First-principles data

Within r2SCAN, an In_Au center in Al3Au2HfPtZr2 in Amm2 (substitution level 1/8) is found to have a lattice constant a of 4.123 Å, a lattice parameter b of 11.70 Å, a c of 6.810 Å, an average bond length at the dopant site (9 nearest neighbors) of 2.880 Å and a relative change in volume per atom of 0.760 %.
Zn substituting for Ga (site 2 of 4) in La2FeGa10 in Fmmm (1 in 20) was studied in PBEsol (remark: not the ground state), where its lattice constant a equals 5.987 Å, its lattice parameter b equals 6.031 Å, its c equals 26.63 Å, its average bond length at the dopant site (5 nearest neighbors) equals 2.496 Å and its relative change in volume per atom equals -0.535 %.
rhombohedral chromium(III) chloride in R-3 was studied in r²SCAN+rVV10, where its lattice constant a equals 5.950 Å and its c equals 17.15 Å. In experiments on CrCl3 (R-3), a = 5.942, c = 17.333 Å (rhombohedral layered, 225 K, hexagonal setting, single crystal diffraction).
ordered Ga0.6Al0.4B2P3 in P1 (widely separated impurity pair) was studied in HSE06, where its lattice constant a equals 5.920 Å, its lattice parameter b equals 8.372 Å, its c equals 9.080 Å and its minimum distance between the two aluminum atoms equals 4.775 Å.
A Ga_Mg center (site 1 of 2) in Mg2SiO4 (magnesium orthosilicate) in P-3m1 (substitution level 1/12) was studied in r2SCAN, where its lattice constant a equals 5.991 Å, its c equals 4.777 Å, its average bond length at the dopant site (6 nearest neighbors) equals 2.292 Å and its relative change in volume per atom equals 1.761 %.
Ga6PAs2Sb3 in P3m1 was studied in PBEsol, where its lattice constant a equals 4.143 Å and its c equals 20.29 Å.
A Ca_Mo center in MoAs2 (molybdenum diarsenide) in C2/m (substitution level 1/12) was studied in r2SCAN, where its lattice constant a equals 9.170 Å, its lattice parameter b equals 3.351 Å, its c equals 7.785 Å, its average bond length at the dopant site (11 nearest neighbors) equals 2.921 Å and its relative change in volume per atom equals 2.548 %.
Within HSE06, an Ir_Sc center in 2H-CuO2Sc in P6_3/mmc (substitution level 1/8) is found to have a lattice constant a of 3.210 Å, a c of 11.44 Å, an average bond length at the dopant site (6 nearest neighbors) of 2.100 Å and a relative change in volume per atom of -0.939 %.
A Lu_La center (site 1 of 3) in intermetallic La5Ru2Ga in Fmmm (substitution level 1/20) was studied in PBEsol, where its lattice constant a equals 11.01 Å, its lattice parameter b equals 11.02 Å, its c equals 13.74 Å, its average bond length at the dopant site (4 nearest neighbors) equals 2.997 Å and its relative change in volume per atom equals -0.422 %.
fluorite-type neptunium dihydride was studied in PBEsol (remark: not the ground state), where its lattice constant a equals 5.141 Å. In the lab, it shows a = 5.343 Å (fluorite).
Within r2SCAN, intermetallic TiIrCo6 in P4/mmm (remark: doubtful) is found to have a lattice constant a of 3.582 Å and a c of 7.412 Å.
Within r2SCAN, TaO2 (tantalum dioxide) in P2_1/c is found to have a lattice constant a of 5.689 Å, a lattice parameter b of 4.850 Å, a c of 5.689 Å, a theoretical density of 10.11 g/cm^3, a mean nearest-neighbour distance of 1.970 Å and a lattice parameter β (conventional cell) of 117.0 °. In experiments on TaO2 (tetragonal, P42/mnm), the density is 10 g/cm³ (298 K).